DFT results

Formula	Space group	System	Method	Result	lab value
ordered In$_{0.125}$Ga$_{0.25}$Al$_{0.625}$N	P-42m, No. 111	-1.5% (001) biaxial strain, out-of-plane dimension fixed	PBE	energy difference ΔE with respect to the unstrained lattice 6.845 meV per atom; average in-plane stress (tensile positive) -6.352 GPa	-
SnCS4	C2/m	-	HSE06@PBE	calculated minimum direct energy gap 1.706 eV	-
cubic perovskite lead titanate	-	-	PBE	average volume per atom 12 Å3/atom	PbTiO3 (P4mm): volume = 12.63 Å³/atom (diffraction)
calcium chromite	Fd-3m, No. 227	ferromagnetic order	PBEsol	maximum atom-resolved spin moment 2.843 Bohr magnetons	CaCr2O4 (Pnma): ordered moment = 2.88 μB (for Cr, 1.5 K, neutron powder diffraction)